crystal; space group; case; method; result; experiment
rhombohedral BiRuO3 (bismuth ruthenium oxide); #161; +2% biaxial strain in the (0001) plane; GGA-PBEsol; "lattice constant a 5.850 Å; lattice constant c 12.16 Å; density 9.898 g/cm³; mean distance to the nearest neighbour 2.120 Å; shortest distance from Bi to its first shell of neighbours 2.391 Å; longest distance from Bi to its first shell of neighbours 2.449 Å"; -
K3Na2Br5; I4/mmm; -; PBE0; calculated band gap 5.9 eV; -
tetragonal SnAs2S2Te2; #119; -; GGA-PBE; volume 26 Å³/atom; -
trigonal K2PtC2 (potassium platinum carbide); #164; -; r²SCAN; mean electron mass 0.26 m_e; -
ZB GaAs; -; -0.8% uniaxial strain along [110]; DFT-LDA; calculated band gap 0.4 eV; unstrained GaAs (zincblende, F-43m): band gap 1.42 eV (300 K, spectroscopic ellipsometry)
SnSeTe; -; atomically thin sheet, on the lattice of WSeTe; r²SCAN; density of states within about 0.2 eV of the Fermi level 0.376 states/eV per atom; -
trigonal In4Se3S; #156; -; PBE+D3; energy of formation -0.5 eV/atom; -
cubic intermetallic Ni2AgSn; #225; -1.5% uniaxial strain along [111]; DFT-LDA; volume 14 Å³/atom; -
hexagonal La2O3; P-3m1; +1.5% biaxial strain in the (0001) plane; GGA-PBE; calculated smallest direct gap 3.984 eV; La2O3 (C-form, Ia-3): optical gap 5.6 eV (film, onset of strong absorption, UV absorption edge)
tetragonal In5AlP6 (indium aluminum phosphide); #115; -; GGA-PBE; calculated smallest direct gap 0.763 eV; -
alpha-Ti; P63/mmc; +1% biaxial strain in the (0001) plane, other dimensions held; MEAM (force field); lowest optical phonon at the zone centre (negative if imaginary) 132.4 cm⁻¹; -
ZrTiO4; Pmma; -; GGA-PBEsol; longest distance from Zr to its first shell of neighbours 2.181 Å; -